Computed values

Task: estimate the PBEsol result for Ga<sub>12</sub>AuPtSr<sub>2</sub> (I4/mmm, no. 139) (lattice fixed to that of Sr<sub>2</sub>PtAuAl<sub>12</sub>).
Answer: bulk modulus B 60 GPa

Task: estimate the r²SCAN result for Si (C2/m).
Answer: V/N 22 Å³/atom
Experimentally, Si (Fd-3m) has a volume of 20.02 Å³/atom (diffraction).

Q: What does PBEsol give for brownmillerite In<sub>2</sub>Ba<sub>2</sub>O<sub>5</sub> (+1% (001) biaxial strain)?
A: The E<sub>strain</sub> is 1.774 meV per atom and the average in-plane stress (σ<sub>xx</sub> + σ<sub>yy</sub>)/2 (tensile > 0) is 1.770 GPa.

Task: estimate the TASK result for rock-salt AlN ([001] axis strained uniaxially by -0.75%).
Answer: calculated band gap 6.5 eV
Experiment gives unstrained AlN (wurtzite, P63mc) a band gap of 6.2 eV (300 K, direct).

Task: estimate the mBEEF result for C6H14O5 (C2) (at 3 GPa).
Answer: hole effective mass (harmonic mean over directions) 2.072 m₀

Task: estimate the HSE06 result for Al5GaAs5Se (P1).
Answer: V/N 18 Å³/atom

Task: estimate the HSE06 result for CrAuTe<sub>2</sub> (Cm, no. 8) (lattice fixed to that of AgCrTe<sub>2</sub>).
Answer: maximum atom-resolved spin moment 3.383 μ_B

Task: estimate the HSE06 result for MoNb<sub>2</sub>O<sub>8</sub> (Cmm2, no. 35) (external pressure of 7.5 GPa).
Answer: calculated band gap 2.5 eV

Task: estimate the MS2 result for BaSrZr2O6 (P4/mmm).
Answer: CBM effective mass 0.50 m₀

Q: What does PBEsol give for MgPb4Se4Te (I4mm)?
A: The hole effective mass (harmonic mean over directions) is 0.195 m₀.

Task: estimate the PBEsol result for ZnSiO<sub>3</sub> (R32, no. 155) (-0.5% (0001) biaxial strain) (remark: doubtful).
Answer: hole effective mass (harmonic mean over directions) 1.272 m₀

Q: What does SOGGA give for WCeO<sub>4</sub> (C2/c, no. 15)?
A: The calculated band gap is 0.0 eV.

Q: What does PBEsol give for W<sub>4</sub>V<sub>5</sub> (P-3m1, no. 164)?
A: The V/N is 14 Å³/atom.

Task: estimate the PBEsol result for Ga<sub>2</sub>CdHf (P4/mmm, no. 123).
Answer: Debye temperature (elastic) 290.4 K

Task: estimate the EAM (force field) result for NiAg<sub>2</sub> (P-3m1, no. 164).
Answer: C<sub>44</sub> 33.01 GPa, ν<sub>VRH</sub> 0.348, longitudinal wave speed c<sub>L</sub> in a polycrystal 4.100 km/s, transverse elastic wave velocity in the polycrystal 1.977 km/s and Debye temperature (elastic) 265.6 K

Task: estimate the PBEsol result for TiSi2-type TiGe<sub>2</sub> ([010] axis strained uniaxially by -1.5%).
Answer: V/N 15 Å³/atom
When unstrained TiGe2 (Fddd) is measured, the volume is 15.97 Å³/atom (diffraction).

Task: estimate the PBEsol result for Cu7Cd (Fm-3m) (+1.5% uniaxial strain along [001]).
Answer: DOS within ~0.2 eV of E<sub>F</sub> 0.313 states/eV per atom, E<sub>strain</sub> 0.565 meV per atom and applied uniaxial stress (σ > 0 for tension) 1.067 GPa

Q: What does rVV10 give for VHf<sub>2</sub>S<sub>2</sub>Se<sub>4</sub> (P-3m1, no. 164) ([0001] axis strained uniaxially by -1.6%)?
A: The DOS within ~0.2 eV of E<sub>F</sub> is 0.275 states/eV per atom, the spin polarisation near the Fermi level is 75.51 %, the maximum atom-resolved spin moment is 1.278 μ_B, the E<sub>strain</sub> is 0.806 meV per atom and the applied uniaxial stress (σ > 0 for tension) is -0.691 GPa.

Q: What does MACE-MPA-0 (machine-learned potential) give for HfRhPb (Pnma) (+1.5% uniaxial strain along [100])?
A: The E<sub>strain</sub> is 1.063 meV per atom and the applied uniaxial stress (σ > 0 for tension) is 1.133 GPa.

Task: estimate the MACE-MPA-0 (machine-learned potential) result for TaWCSi (R3m).
Answer: minimum optical phonon frequency ω<sub>min</sub> at the Γ point (imaginary modes negative) 89.55 cm-1

Task: estimate the rVV10 result for Ag2IrCl6 (R-3).
Answer: bulk modulus B 27 GPa

Task: estimate the PBEsol result for Sn<sub>4</sub>Ag (Ccce, no. 68).
Answer: V/N 25 Å³/atom

Task: estimate the TM result for Al<sub>5</sub>Co<sub>2</sub>Ta (I4/mmm, no. 139).
Answer: calculated band gap 0.0 eV

Task: estimate the rVV10 result for NiCo<sub>4</sub>RhRu<sub>2</sub> (P4/mmm, no. 123) (remark: doubtful).
Answer: transverse elastic wave velocity in the polycrystal 3.485 km/s and Debye temperature (elastic) 501.0 K